In the lab, Sb (R-3m) shows a highest zone-centre phonon of 149.2 cm⁻¹ (rhombohedral beta-phase (grey arsenic type), Raman spectroscopy). GGA-PBEsol gives rhombohedral Sb (remark: without LO-TO splitting) a highest Γ-point phonon frequency of 137 cm^-1.

PET-MAD-S 1.6 (machine-learned potential) gives MgCd2S3 in P63mc, no. 186 (-1% (10-10) biaxial strain) a mean atomic volume of 24.3 Å³/atom.

r²SCAN gives HgZn2S3 in P3m1, no. 156 a calculated E_gap of 0.75 eV.

r²SCAN gives CuCrWS4 in P2/m, no. 10 an electronic density of states near the Fermi level (within about 0.2 eV) of 0.281 states/eV per atom, a spin polarization around the Fermi energy of -71.73 % and a largest local spin magnetic moment μ_spin of 2.657 μ_B.

GGA-PBEsol predicts that CoAg in P3m1, no. 156 has a calculated E_gap of 0.00 eV.

GGA-PBE gives AgInCuSn in Pm, no. 6 (under 1 GPa pressure) a distance from tin to the furthest atom in its first coordination sphere of 3.311 Å and a volume change of -1.667 %.

DFT-LDA gives Al4As3 in R-3m, no. 166 (lattice parameters set to Sn4As3 values) (remark: doubtful) an electronic density of states near the Fermi level (within about 0.2 eV) of 0.408 states/eV per atom.

revPBE+D3 gives a free-standing 2D crystal of Bi2S3 a VBM depth below vacuum of 6.28 eV.